Computed values

compound & space group & system & functional & remark & result \\
\hline
rhombohedral Ho$_{2}$Mn$_{2}$Co$_{15}$ & R$\bar{3}$m & - & r²SCAN & - & shear modulus 65 GPa; Young's modulus 171 GPa \\
orthorhombic Sc$_{2}$Se$_{3}$ & Fddd & substitutional As on the Se site ($\mathrm{As_{Se}}$) & r2SCAN, against HSE06's band edges & - & defect's donor level, below the conduction-band bottom 1.25 eV; defect's acceptor level, above the valence-band top 0.38 eV; defect's deepest level, from the nearer band edge 0.38 eV \\
Ag2Al2Se3S & C2 & - & r2SCAN+rVV10 & - & bulk modulus 53 GPa \\
orthorhombic OsNb$_{15}$N$_{16}$ & Fmm2 & - & r²SCAN & - & volume 10.7 Å³/atom \\
tetragonal Sr$_{2}$Zn$_{3}$As$_{2}$O$_{2}$ & I4/mmm & - & r²SCAN & - & formation energy -1.49 eV/atom \\
orthorhombic Ca$_{23}$PtHf$_{4}$O$_{32}$ & Cmmm & - & r²SCAN & - & largest atomic moment 1.24 μB; magnetisation 0.00 T; lead of parallel spins over the best other order -6 meV per magnetic atom \\
monoclinic Mg$_{3}$In$_{2}$S$_{6}$ & C2/m & - & r²SCAN & - & formation energy -1.21 eV/atom \\
ν-DyBO$_{3}$ & - & - & r²SCAN & - & formation energy -3.37 eV/atom \\
tetragonal MgInGaS$_{4}$ & I$\bar{4}$ & - & r²SCAN & - & bulk modulus 39 GPa \\
K4As2Se5 & Cm & - & r²SCAN & - & theoretical band gap 1.89 eV \\
Ca13Au7 & R-3 & (11-20) surface & r²SCAN & - & surface energy 0.55 J/m2 \\
triclinic Zr$_{2}$MoO$_{6}$ & P$\bar{1}$ & - & r2SCAN+U & the magnetic order is undecided & magnetic moment 0.22 μB/atom \\
orthorhombic ScFe$_{10}$Si$_{2}$ & Immm & - & r²SCAN & - & largest atomic moment 2.81 μB; magnetisation 1.69 T; size of the spin polarisation at Fermi level 16 %; lead of parallel spins over the best other order 155 meV per magnetic atom \\
Cs2Au3Bi5 & Ibam & - & r2SCAN+rVV10 & - & formation energy -0.23 eV/atom \\
rhombohedral CuFeO$_{3}$ & R$\bar{3}$ & (0001) slab & r2SCAN+U & - & surface energy 1.17 J/m2 \\
cubic MgZrF$_{6}$ & Fm$\bar{3}$m & - & a hybrid's calculation of manganese's light (HSE06 ΔSCF on r2SCAN+U's structure, scaled to measurement) & - & energy of Mn²⁺'s emission 2.172 eV \\
Sb2TeS2 & R3m & - & the study of doping limits (r2SCAN+rVV10, against HSE06's band edges) & - & n-type doping limit below the conduction-band bottom 0.51 eV; p-type doping limit above the valence-band top 0.42 eV \\
Cs6InAs3 & P21/m & - & r²SCAN & - & shear modulus 8 GPa; Young's modulus 20 GPa \\
orthorhombic MgGa$_{2}$GeN$_{4}$ & Pmn2$_{1}$ & - & HSE06 & - & theoretical least direct gap 3.63 eV; theoretical band gap with spin-orbit coupling 3.63 eV \\
monoclinic LiTmMo$_{2}$O$_{8}$ & P2/c & (100) slab & r²SCAN & 4f levels left out & ionization potential 7.53 eV \\
Sr2Bi2S5 & P-3m1 & - & r2SCAN+rVV10 & - & formation energy -1.32 eV/atom \\
orthorhombic Ni$_{5}$Si & Cmmm & - & r²SCAN & - & density 8.53 g/cm³; energy above competing phases 28 meV/atom; cohesive energy 4.90 eV/atom; states at Fermi level 0.80 per eV per atom \\
tetragonal Sr$_{5}$O$_{4}$ & I4/m & - & HSE06 & - & theoretical least direct gap 1.47 eV \\
Sc2W3Si4 & Pnma & (010) surface & r²SCAN & - & work function 4.46 eV \\
Mg3Zn12SiTe16 & I-4m2 & - & r²SCAN & - & magnetic moment 0.00 μB/atom \\
RbBS3 & P21/c & - & r2SCAN+rVV10 & - & elongation of the equilibrium shape 1.57; flatness of the equilibrium shape 1.01; share of the equilibrium shape on its main form of face 34 %; mean surface energy of the equilibrium shape 0.285 J/m²; formation energy of a 5 nm particle -0.802 eV per atom; sphericity of the equilibrium shape 0.92 \\
tetragonal CeAuAl$_{3}$ & I4mm & - & r²SCAN & - & volume 20.4 Å³/atom \\
hexagonal V$_{64}$CuAl$_{31}$C$_{32}$ & P$\bar{6}$m2 & - & r²SCAN & - & theoretical band gap 0.00 eV \\
orthorhombic LaSi$_{2}$P$_{6}$ & Cmc2$_{1}$ & - & HSE06 & - & theoretical band gap 1.45 eV \\
tetragonal Zr$_{3}$SiO$_{8}$ & I$\bar{4}$2m & - & the study of doping limits (r2SCAN, against HSE06's band edges) & - & p-type doping limit above the valence-band top 1.41 eV \\
monoclinic Nb$_{5}$Se$_{8}$ & C2/m & - & PBEsol & - & magnetic moment 0.00 μB/atom \\
HfOsAs & F-43m & (331) surface & r²SCAN & - & surface energy 1.45 J/m2 \\